SnNbSr2O6 (P4/mmm) was studied in SevenNet-0 (machine-learned potential), where its volume per atom equals 14.0 Å³/atom. Within MACE-MPA-0 (machine-learned potential), Cu3AgCo (Imm2) (-1.5% uniaxial strain along [010]) is found to have a volume per atom of 13.1 Å³/atom. WO3 (Pm-3m) was studied in MACE-MPA-0 (machine-learned potential), where its volume per atom equals 14.4 Å³/atom. When WO3 (P21/c) is measured, the volume is 13.22 Å³/atom (diffraction). Within DFT (LDA), AlB7N8 (Imm2) (at 2 GPa) is found to have a volume per atom of 8.6 Å³/atom. Within DFT (r2SCAN), YB6 (Pm-3m) (+2.25% biaxial strain in the (111) plane) is found to have a volume per atom of 10.0 Å³/atom. Within DFT (LDA), B1 LiCl is found to have a volume per atom of 15.6 Å³/atom. Experimentally, it has a volume of 17.00 Å³/atom (diffraction). ordered Mo0.25W0.75 (Fm-3m) was studied in DFT (LDA), where its volume per atom equals 15.3 Å³/atom. Within DFT-PBEsol, Al6Sb5As (Pm) (+3% uniaxial strain along [100]) is found to have a volume per atom of 28.6 Å³/atom. Within DFT-PBEsol, In7N2P3As2 (Cm) is found to have a volume per atom of 22.6 Å³/atom. ordered Hf0.25Zr0.75O2 (P-42m) was studied in DFT (r2SCAN), where its volume per atom equals 11.2 Å³/atom. Within DFT-PBEsol, BiAu (P4/mmm) is found to have a volume per atom of 22.9 Å³/atom. ZrS2 (P-3m1) (-0.5% biaxial strain in the (0001) plane) was studied in PET-OMat-S+D3(BJ) (machine-learned potential), where its volume per atom equals 21.7 Å³/atom. ordered RuGe0.5Si0.5 (Pmn2_1) (+0.5% biaxial strain in the (001) plane) was studied in MACE-MPA-0 (machine-learned potential), where its volume per atom equals 14.5 Å³/atom. CdAs2 (I4_122) was studied in PET-OMAD-S (machine-learned potential), where its volume per atom equals 24.8 Å³/atom. ordered Zr0.5Ti0.5Cu (Amm2) (+0.8% biaxial strain in the (100) plane) was studied in EAM (force field) (remark: doubtful: it relaxed to a cell whose proportions differ from the given one's by over 8%), where its volume per atom equals 15.6 Å³/atom. Within DFT-PBEsol, CdPdSi (Fmmm) (at 3 GPa) is found to have a volume per atom of 16.3 Å³/atom. MgCdSSe (R3m) was studied in DFT-PBEsol, where its volume per atom equals 25.4 Å³/atom. Within DFT (LDA), Cu2ZnSnSe4 (Ama2) is found to have a volume per atom of 22.2 Å³/atom. In experiments on Cu2ZnSnSe4 (I-42m), the volume is 22.93 Å³/atom (diffraction). Within MACE-MPA-0 (machine-learned potential), Al2YLaO6 (I-42m) (-4.5% uniaxial strain along [001]) is found to have a volume per atom of 10.6 Å³/atom. FeCs3F6 (Fm-3m) was studied in SevenNet-0 (machine-learned potential), where its volume per atom equals 22.3 Å³/atom. Within MACE-MPA-0 (machine-learned potential), LaBiTi2O6 (R32) is found to have a volume per atom of 12.6 Å³/atom. Within vdW-DF-cx, rhombohedral BiAgSe2 (R-3m) is found to have a volume per atom of 24.6 Å³/atom. When it is measured, the volume is 24.77 Å³/atom (diffraction). Within DFT (LDA), B8 AlAs is found to have a volume per atom of 17.6 Å³/atom. When AlAs (F-43m) is measured, the volume is 22.67 Å³/atom (diffraction). Within DFT-PBEsol, GaCuO2 (R3m) (-3% biaxial strain in the (0001) plane) is found to have a volume per atom of 11.6 Å³/atom. Experimentally, unstrained GaCuO2 (R-3m) has a volume of 11.32 Å³/atom (diffraction). Within DFT (LDA), KCl is found to have a volume per atom of 28.2 Å³/atom. Measurements on it find a volume of 31.15 Å³/atom (diffraction). Nb2Ti3N5 (R-3m) (at 3 GPa) was studied in PET-OMat-S (machine-learned potential), where its volume per atom equals 10.1 Å³/atom. Within DFT-PBEsol, TiSi3O8 (I-42d) (I-4 order) is found to have a volume per atom of 18.6 Å³/atom. CsRbAgAsCl6 (F-43m) was studied in DFT-PBEsol, where its volume per atom equals 26.9 Å³/atom. Within PET-OMat-S (machine-learned potential), Ag (I4/mmm) is found to have a volume per atom of 17.9 Å³/atom. Experimentally, Ag (Fm-3m) has a volume of 17.06 Å³/atom (diffraction). Within DFT-PBEsol, GeSi3O8 (P2/m) (+3% uniaxial strain along [100]) is found to have a volume per atom of 8.3 Å³/atom. Sb2O3 (Fdd2) was studied in PET-OMat-S (machine-learned potential), where its volume per atom equals 26.1 Å³/atom. As measured, Sb2O3 (Fd-3m) has a volume of 17.10 Å³/atom (diffraction). In6WO12 (R-3) (-1% uniaxial strain along [11-20]) was studied in DFT-PBEsol, where its volume per atom equals 12.2 Å³/atom. In experiments on unstrained In6WO12 (R-3), the volume is 12.19 Å³/atom (diffraction).